Computed values

SCAN gives rhombohedral GeTe an atomic volume of 27 Å^3/atom. Measurements on GeTe (Fm-3m) find a volume of 26.81 Å³/atom (diffraction).

BEEF-vdW gives K3B6O10Br (R3m) an atomic volume of 14 Å^3/atom. Measurements on it find a volume of 13.08 Å³/atom (293 K, diffraction).

vdW-DF3-opt2 gives AlB2-type CrB2 (P6/mmm) an atomic volume of 8 Å^3/atom. In experiments on it, the volume is 7.82 Å³/atom (diffraction).

PBE gives Magnéli phase V4O7 an atomic volume of 10 Å^3/atom. Measurements on it find a volume of 9.82 Å³/atom (diffraction).